Simulation summary

Crystal	Symmetry	observed	Functional	Maximum local magnetic moment [μ_B]	μ0M [T]	abs((N_↑ − N_↓)/(N_↑ + N_↓)) at EF [%]	Ferromagnetic stabilization energy relative to the lowest competing magnetic order [meV per magnetic atom]
Y3ScO	Pm-3m	-	r2SCAN	0.84	0.00	0.00	-62
MnGe (manganese monogermanide)	P6/mmm	MnGe (B20 cubic, P213): ordered moment = 1.83 μB (for Mn, 10 K, neutron powder diffraction); MnGe (cubic B20 (FeSi type), P213): saturation moment per atom = 1 μB (ceramic, high-field magnetisation)	r2SCAN	2.43	0.85	27	41